[DFT (PBEsol)] orthorhombic tridymite (SiO₂) (space group C222₁, no. 20), -1.5% uniaxial strain parallel to [010]: longest distance from Si to its first shell of neighbours = 1.621 Å, mean transverse strain = 0.491 %
[DFT (PBE)] wurtzite SiGe (remark: without LO-TO splitting): top optical phonon = 399 cm⁻¹ [expt.: Si0.5Ge0.5 (diamond-type random alloy, Fd-3m): highest zone-centre phonon = 490 cm⁻¹ (film, 300 K, Raman scattering)]
[DFT (PBEsol)] Ir₃NiSi₄ (space group R3, no. 146): energy of formation = -0.62 eV per atom
[vdW-DF-cx] SnSiC₂ (space group P4̄m2, no. 115): energy of formation = 0.38 eV per atom
[PET-OMat-S (machine-learned potential)] K₅LiSe₃ (space group P6̄2m, no. 189): energy of formation = -1.01 eV per atom
[HSEsol] TiF₃, 2D sheet, under an in-plane biaxial strain of +2%: largest spin moment on one atom = 0.933 μB
[DFT (r2SCAN)] PdPbBi (space group I4mm, no. 107), (001)-plane biaxial strain: +1.5% (remark: doubtful: it includes the strain energy of another functional's geometry): energy relative to the unstrained cell = 0.651 meV/atom
[DFT (PBEsol)] CdZn₄S₄Se (space group R3m, no. 160), (0001)-plane biaxial strain: -0.75%: hole mass (harmonic mean over directions) = 0.327 m_e, energy relative to the unstrained cell = 1.166 meV/atom, mean in-plane stress, positive in tension = -1.025 GPa